- Sr$_3$VN$_3$ (space group Cmcm), neutral nitrogen interstitial, 28-atom cell: r²SCAN theoretical gap between the highest occupied and lowest unoccupied levels 0.365 eV
- Ta$_4$ZnGaC$_2$ (space group P-6m2): r²SCAN atomic volume 14 Å³ per atom
- Mo$_4$CP (space group I422): GGA-PBEsol theoretical band gap E$_g$ 0.0 eV
- ordered Ga$_{0.8}$Al$_{0.2}$As (space group I-4m2), substitutional germanium impurity at the arsenic site (site 1 of 3), 1 in 15: HSE theoretical largest spacing between adjacent energy levels near the Fermi level 1.392 eV, theoretical gap between the highest occupied and lowest unoccupied levels 0.000 eV; vs lab value: Ga0.8Al0.2As (alloy, F-43m): band gap 1.7 eV (film, host layers of quantum well solar cell)
- Zr4Ru7Si6 (space group Im-3m), Ta substituting for Zr, 1 in 8: OFR2 DOS near E$_F$ (about ±0.4 eV) 0.634 states/eV per atom
- FeNiZn$_2$ (space group P4/mmm): r²SCAN+rVV10 atomic volume 12 Å³ per atom
- As$_2$O$_3$, two-dimensional (2D) nanosheet: GGA-PBEsol theoretical largest spacing between adjacent energy levels near the Fermi level 3.717 eV, theoretical gap between the highest occupied and lowest unoccupied levels 3.717 eV
- In$_3$Al$_2$N$_2$P$_3$ (space group R3m): GGA-PBEsol VRH shear modulus G 39.93 GPa, Young's modulus (Voigt–Reuss–Hill average) 104.7 GPa, elastic stiffness constant C$_{11}$ 151.2 GPa, elastic stiffness constant C$_{12}$ 63.16 GPa, elastic stiffness constant C$_{13}$ 55.99 GPa, elastic stiffness constant C$_{33}$ 181.5 GPa
- MgGa2SnN4 (space group Pmm2): HSE theoretical band gap E$_g$ 1.8 eV
- BaFe2H6, (10-11) film, about 9 Å thick (on the ordered crystal's own axes), with Cl for the outermost H: r²SCAN (remark: doubtful: the cells may differ in a second way, such as a distortion that only some of them made, so their differences needn't come from the stated change) DOS near E$_F$ (about ±0.2 eV) 0.192 states/eV per atom, spin polarization ratio near the Fermi energy -41.45 %, largest on-site spin moment 2.566 Bohr magnetons
- Ba$_2$Au$_6$AgZn (space group C2/m): DFT-LDA E$_{form}$ -0.3 eV atom⁻¹
- CsCuS (space group Cmcm), substitutional chlorine impurity at the sulfur site, 1 in 12: HSE substitution energy E$_{sub}$ 1.3 eV
- CoNiCu$_3$Al$_5$(110) slab (space group P4mm), 4.1 Å film: DFT-LDA DOS near E$_F$ (about ±0.2 eV) 0.527 states/eV per atom, largest on-site spin moment 0.000 Bohr magnetons
- Na$_2$TiF$_6$ (space group P-31m): PBE0 theoretical band gap E$_g$ 8.1 eV
- In$_2$GaBAs$_4$ (space group Pmm2), neutral interstitial oxygen atom, 32-atom cell, from the pure elements: r²SCAN defect formation enthalpy ΔH$_f$ -2.5 eV
- NiWO$_4$ (space group P2/c): HSE (remark: not the ground state) largest on-site spin moment 1.714 Bohr magnetons; vs lab value: ordered moment 2.25 μB (for Ni, by neutron diffraction, on a single crystal)
- Ca$_4$ZnAl(110) slab (space group P4/mmm), 5.2 Å film: MACE-MPA-0 (machine-learned potential) surface energy σ 0.5 J/m²
- Hf$_2$PtAu, film, in (001) orientation,, about 13 Å thick (on the ordered crystal's own axes), with Sc for the outermost Hf: r²SCAN DOS near E$_F$ (about ±0.2 eV) 0.560 states/eV per atom
- LaYFe$_2$CGe$_2$ (space group Cm), neutral interstitial hydrogen atom, 28-atom cell: HSE DOS near E$_F$ (about ±0.4 eV) 0.339 states/eV per atom
- Ti$_2$ZrMoSe$_8$, two-dimensional (2D) nanosheet: r²SCAN+D3(BJ)-ATM DOS near E$_F$ (about ±0.4 eV) 0.271 states/eV per atom, spin polarization ratio near the Fermi energy 53.35 %, largest on-site spin moment 1.639 Bohr magnetons
- Ba2Y2Ge2O (space group I4/mmm): r²SCAN E$_{form}$ -1.6 eV atom⁻¹
- CaSn$_2$Bi$_2$ (space group Cmcm): r²SCAN DOS near E$_F$ (about ±0.4 eV) 0.375 states/eV per atom
- La$_6$NO$_5$(010) slab (space group C2/m), 5.4 Å film: r²SCAN mean nearest-neighbour distance 2.483 angstrom, separation of the film's two opposite outermost atomic planes 3.552 angstrom, shortest nearest-neighbor distance 2.436 angstrom
- ZnBi$_2$O$_4$(010) slab (space group C2/m), 5.1 Å film: r²SCAN surface energy σ 0.8 J/m²
- MoVTe$_4$ (space group Cm): HISS+SOC DOS near E$_F$ (about ±0.2 eV) 0.297 states/eV per atom
- Sr$_2$PbSnO$_6$ (space group P2$_1$/c): GGA-PBEsol bulk modulus B 132 GPa
- Mg2SiO4 (space group P-3m1): HSE a-axis lattice constant 5.947 angstrom, c-axis lattice parameter 4.775 angstrom, mass density 3.195 g/cc, mean nearest-neighbour distance 1.767 angstrom, mean Si–neighbor distance (4 nearest neighbors) 1.642 angstrom; vs lab value: Mg2SiO4 (Pnma): density 3.222 g/cm³ (300 K)
- GaAl$_3$P$_3$As (space group P3m1): HSE theoretical direct gap E$_g$,dir 2.339 eV
- CsCl-type NpAs(110) slab (space group Pm-3m), 12.1 Å film: GGA-PBEsol surface energy σ 1.1 J/m²
- BaCaCdAs$_2$ (space group Cmc2$_1$): r²SCAN+D3(BJ)-ATM average electron effective mass 0.34 m0
- Zr$_2$CoNi(100) slab (space group P2$_1$/m), 9.8 Å film: GGA-PBEsol surface energy σ 1.7 J/m²
- LaPt$_2$Zn$_2$ (space group I4/mmm): r²SCAN+SOC (remark: doubtful: it includes the strain energy of another functional's geometry) E$_{form}$ -0.9 eV atom⁻¹